DFT-r2SCAN predicts that ThPdAuSi$_{2}$ (space group I$\bar{4}$m2) has a cell volume per atom of 18.4 Å³ per atom.
DFT-r2SCAN gives Rb$_{4}$InHfZr$_{2}$SbO$_{12}$ (space group P3m1) a net magnetic moment μ of 0.00 Bohr magnetons per atom.
r2SCAN+rVV10 gives GdCuHg$_{6}$Cd$_{8}$Te$_{8}$Se$_{8}$ (space group Pm) (remark: the magnetic order is undecided) a net magnetic moment μ of 0.22 Bohr magnetons per atom.
r2SCAN+rVV10 predicts that ScInTe$_{2}$ (space group R$\bar{3}$m) has a Wulff shape elongation of 1, a flatness of the equilibrium crystal shape of 1.56, a Wulff area ratio A$_{hkl}$/A$_{total}$ for the dominant form of 41 %, a weighted surface energy of the Wulff shape of 0.39 J/m2, a formation energy of a 5 nm nanoparticle of -0.890 eV/atom and an equilibrium crystal shape (ECS) sphericity Ψ of 0.89.
DFT-HSE06 predicts that BaFeO$_{4}$ (space group Pnma) has a cell volume per atom of 15.4 Å³ per atom. When BaFeO4 (Pnma) is measured, the volume is 15.08 Å³/atom (diffraction).
DFT-r2SCAN gives Rb3Cu3W2S7 (space group P21) a ΔH$_{f}$ of -0.86 eV/atom.
PBE0 predicts that Tl$_{11}$CuPa$_{4}$F$_{32}$ (space group C2) has a ΔH$_{f}$ of -2.95 eV/atom.
DFT-HSE06 predicts that SrIr$_{4}$In$_{2}$Ge$_{4}$ (space group I$\bar{4}$2m) has a theoretical electronic band gap of 0.52 eV. When it is measured, the band gap is 0.25 eV (optical).